Al3As3Ca2 [P4mm] by SevenNet-0 (machine-learned potential) -> formation energy per atom -0.46 eV atom⁻¹
SnTe6Zr2 [P-3m1] by rev-vdW-DF2 -> formation energy per atom -0.62 eV atom⁻¹
CoGe2Ni3Si2 [Pm] by MACE-MPA-0 (machine-learned potential) -> formation energy per atom -0.41 eV atom⁻¹
Al7CuNb2Ta [Cm] by GGA-PBE -> formation energy per atom -0.27 eV atom⁻¹
Cu3Pd3Sn2 [R3m] by r2SCAN+rVV10 (remark: doubtful: it includes the strain energy of another functional's geometry) -> formation energy per atom -0.25 eV atom⁻¹
CdS4Se2Zn5 [P3m1] by PBEsol+D3(BJ) (remark: doubtful: it includes the strain energy of another functional's geometry) -> formation energy per atom -0.71 eV atom⁻¹
O3PtZn [Cmcm] by SevenNet-l3i5 (machine-learned potential) -> formation energy per atom -0.73 eV atom⁻¹
Ca2GaSi [Amm2] by GGA-PBEsol -> formation energy per atom -0.55 eV atom⁻¹
Ba3PbF8 [Pm-3m] by BLYP -> formation energy per atom -3.61 eV atom⁻¹
KO4ScSi [P63] by SevenNet-l3i5 (machine-learned potential) -> formation energy per atom -2.88 eV atom⁻¹
ordered Cd0.5Zn0.5S0.875Se0.125 [P3m1] by PET-OMat-S (machine-learned potential) -> formation energy per atom -0.69 eV atom⁻¹
hafnium(IV) silicate (HfSiO4) [P2] by SevenNet-0 (machine-learned potential) -> formation energy per atom -3.09 eV atom⁻¹; vs observed: HfSiO4 (I41/amd): formation enthalpy -2050 kJ/mol (powder, 298 K, drop solution calorimetry)
MgNiSiO4 [Pnma] by PBE+U -> formation energy per atom -2.67 eV atom⁻¹
Hf4Si6Ta5V [P3] by GGA-PBEsol -> formation energy per atom -0.66 eV atom⁻¹
Al3Ga2N8Y3 [Cm] by GGA-PBEsol -> formation energy per atom -1.07 eV atom⁻¹
ZnSe2O5 [Pbcn] by MACE-MPA-0 (machine-learned potential) -> formation energy per atom -1.10 eV atom⁻¹; vs observed: formation enthalpy -888.3 kJ/mol (single crystal, 298.15 K, solution calorimetry)
Ni4CdGe [P-6m2] by GGA-PBE (remark: doubtful: it includes the strain energy of another functional's geometry) -> formation energy per atom 0.01 eV atom⁻¹
ClK4P [R-3m] by LDA (remark: doubtful: it relaxed to a cell whose proportions differ from the given one's by over 8%) -> formation energy per atom -0.94 eV atom⁻¹
Co2Pt5NiSi8 [Cm] by MACE-MPA-0 (machine-learned potential) -> formation energy per atom -0.64 eV atom⁻¹
Pb3S3SeZn [Pm] by r²SCAN -> formation energy per atom -0.58 eV atom⁻¹
C2HfSi [P3m1] by PET-OMat-S (machine-learned potential) -> formation energy per atom -0.12 eV atom⁻¹
As3GaIn2 [Cc] by AM05 (remark: doubtful: it includes the strain energy of another functional's geometry) -> formation energy per atom -0.23 eV atom⁻¹
CoNi3Si8 [Cmmm] by PET-OMat-S (machine-learned potential) -> formation energy per atom -0.40 eV atom⁻¹
AlAuCu2 [Fm-3m] by MACE-MPA-0 (machine-learned potential) -> formation energy per atom -0.17 eV atom⁻¹
rock-salt NbC [Fm-3m] by LDA -> formation energy per atom -0.66 eV atom⁻¹; vs observed: formation enthalpy -141 kJ/mol
Ge2HfN4 [Pm] by PET-OMat-S (machine-learned potential) -> formation energy per atom -0.51 eV atom⁻¹
calcium metastannate (CaSnO3) [P4mm] by r²SCAN -> formation energy per atom -2.41 eV atom⁻¹
AlBaHSi [P3m1] by GGA-PBEsol -> formation energy per atom -0.47 eV atom⁻¹
Ge2S3Sn [I4/mmm] by SevenNet-l3i5 (machine-learned potential) -> formation energy per atom -0.26 eV atom⁻¹
O6Sc2SnZn [P-6m2] by GGA-PBEsol -> formation energy per atom -2.45 eV atom⁻¹
LiVW2O9 [P-3m1] by PBE+U -> formation energy per atom -2.19 eV atom⁻¹
RuPtPdNi [Pmmm] by GGA-PBEsol -> formation energy per atom 0.14 eV atom⁻¹